r²SCAN run on Ag2HgGeS3Te in Cm, +3% biaxial strain in the (001) plane finished: volume = 25.4 Å³ per atom
HISS run on SrCu2SiS4 in I-42m, +1.2% biaxial strain in the (001) plane finished: volume = 19.9 Å³ per atom
HISS+SOC run on AgPO3 in C2/m finished: volume = 11.0 Å³ per atom; vs experimental value: AgPO3 (P21/c): volume = 13.11 Å³/atom (diffraction)
SevenNet-0 (machine-learned potential) run on ScIr2Ga4 in R-3m finished: volume = 16.5 Å³ per atom
BEEF-vdW run on Cl in P21/c, at 3 GPa (remark: doubtful: it relaxed to a cell whose proportions differ from the given one's by over 8%) finished: volume = 25.5 Å³ per atom; vs experimental value: Cl (Cmce) at ambient pressure: volume = 29.12 Å³/atom (160 K, diffraction)
PBEsol run on LaYO3 in R-3 finished: volume = 15.7 Å³ per atom
PBEsol run on alpha-Zn2V2O7, -1.5% uniaxial strain along [001] finished: volume = 13.2 Å³ per atom; vs experimental value: unstrained Zn2V2O7 (C2/m): volume = 12.71 Å³/atom (diffraction)
GFN1-xTB (tight binding) run on 2H-SiC in P63mc, +1% uniaxial strain along [11-20] finished: volume = 11.4 Å³ per atom; vs experimental value: unstrained SiC (P63mc): volume = 10.34 Å³/atom (diffraction)
r²SCAN run on Cs2ScAlTe4 in C2, +3% biaxial strain in the (001) plane finished: volume = 46.1 Å³ per atom
r²SCAN run on Cs2K2Cd4AsP3 in Cm finished: volume = 30.8 Å³ per atom
PBEsol run on Pt2Zn2Ge in P-3m1 finished: volume = 16.1 Å³ per atom
r2SCAN+rVV10 run on CoPb2I6 in C2/m finished: volume = 39.2 Å³ per atom
r2SCAN+D3(BJ)-ATM run on Ta2W2Ru in Fmmm finished: volume = 16.1 Å³ per atom
PET-MAD-S 1.6+D3(BJ) (machine-learned potential) run on Sc4Se3STe2 in C2, +2% biaxial strain in the (010) plane finished: volume = 26.6 Å³ per atom
HSE12 run on Heusler Co2MnGa in Fm-3m (remark: doubtful) finished: volume = 13.8 Å³ per atom
PET-OMat-S (machine-learned potential) run on Ba2PdSe in R-3m finished: volume = 36.7 Å³ per atom
PBEsol run on ordered In0.75Al0.25As in Amm2 finished: volume = 26.7 Å³ per atom
PET-MAD-S 1.6 (machine-learned potential) run on La2GeMoO8 in I-4 finished: volume = 13.6 Å³ per atom
PBEsol run on ordered Ta0.5Nb0.5As in Pc finished: volume = 17.1 Å³ per atom
PET-OMAD-S (machine-learned potential) run on Ag5In in P2/m finished: volume = 17.3 Å³ per atom
rSCAN run on MgMoN2 in P63/mmc, -1.5% biaxial strain in the (10-10) plane finished: volume = 9.4 Å³ per atom; vs experimental value: unstrained MgMoN2 (P63/mmc): volume = 9.68 Å³/atom (298 K, diffraction)
PBEsol run on Hf2RuPd in P4/mmm finished: volume = 17.1 Å³ per atom
r²SCAN run on CaWS4 in I41/a finished: volume = 24.4 Å³ per atom
mBEEF run on ordered Ga0.2In0.8N in Imm2 finished: volume = 14.8 Å³ per atom
HSE06 run on stannite-type Cu2ZnGeTe4, -1.5% uniaxial strain along [110] finished: volume = 27.3 Å³ per atom
MACE-MPA-0 (machine-learned potential) run on InGa2AlAs4 in P-42m finished: volume = 25.1 Å³ per atom
LDA run on Mg2Pt4Zn2B in I4/mmm finished: volume = 13.9 Å³ per atom
PBEsol run on NbVRh2Pt2Zn2 in C222 (remark: doubtful: it relaxed to a cell whose proportions differ from the given one's by over 8%) finished: volume = 14.1 Å³ per atom
SevenNet-0 (machine-learned potential) run on Sr3AsSb in Pmmn finished: volume = 36.2 Å³ per atom
SCAN run on PbSnSeTe in Pmm2 finished: volume = 31.2 Å³ per atom
PBEsol+D3(BJ)-ATM run on Ta2O5 in Cmmm finished: volume = 13.7 Å³ per atom; vs experimental value: Ta2O5 (Pmmm): volume = 12.73 Å³/atom (diffraction)
r²SCAN run on Cs2LuAgBr6 in Fm-3m finished: volume = 34.9 Å³ per atom